DFT results

DFT (PBE) gives CdZnO2 (Cm) (-3% equibiaxial strain in (001)) an energy relative to the unstrained cell of 10.30 meV/atom and a mean in-plane stress, positive in tension of -3.722 GPa.
DFT (PBEsol) predicts that NaAuBr2 (R-3m) (P = 0.5 GPa) (remark: doubtful) has a hole mass (harmonic mean over directions) of 0.889 m_e.
DFT (PBE) gives Si5C2Ge3 (I-4m2) (+1% equibiaxial strain in (001)) a volume of 16.8 Å³/atom.
PET-OMat-S (machine-learned potential) gives CuPt7 (Fm-3m) a volume of 15.2 Å³/atom. Experiment gives CuPt7 (Fm-3m) a volume of 14.77 Å³/atom (diffraction).